Simulation summary

crystal; space group; system; functional; remark; result; experiment
MoTe2; -; 2D slab; DFT-PBEsol; -; mean in-plane Young's modulus of the sheet 88.18 N/m; -
Mg3CTe; Pm-3m; +1.6% biaxial strain in the (001) plane, other dimensions held; PBE0@PBE; -; calculated band gap 2.03 eV; -
RuCo5; P2/m; -; revPBE; -; magnetic moment 1.43 μB/atom; -
GaScO3; R-3; -; DFT-PBEsol; without LO-TO splitting; highest zone-center phonon 658 cm-1; -
HfVGe2; R-3m; -; DFT-PBE; -; "Drude plasma energy (along c) 3.110 eV; resistivity times mean free path, ρλ (mean over directions) 18.77 10⁻¹⁶ Ω m²; resistivity times mean free path, ρλ (in the basal plane) 18.05 10⁻¹⁶ Ω m²; resistivity times mean free path, ρλ (along c) 20.39 10⁻¹⁶ Ω m²"; -
Al4SeS3; Pm; -; DFT-PBEsol; -; lowest optical phonon at the zone centre (negative if imaginary) 65.34 cm⁻¹; -
Li2TaSbO6; R-3; -; DFT (LDA); -; hole mass (harmonic mean over directions) 2.165 m_e; -
WReS2Se2; P3m1; -; PBE+D3(BJ); -; "density 8.954 g/cm³; mean distance to the nearest neighbour 2.441 Å; lattice constant a 3.184 Å; lattice constant c 12.51 Å; mean distance from the W site to its 6 nearest neighbours 2.467 Å"; -
NaAgO; I4/mmm; -; PET-OMAD-S (machine-learned potential); -; volume 17.0 Å³/atom; volume = 17.43 Å³/atom (diffraction)
ScNbO4; P-4m2; -; DFT-PBEsol; -; volume 10.4 Å³/atom; -
AgBiO2; P4mm; -; DFT-r2SCAN; -; hole mass (harmonic mean over directions) 0.613 m_e; -
MoP; P63/mmc; -; revTPSS; -; density of states within about 0.2 eV of the Fermi level 0.424 states/eV per atom; -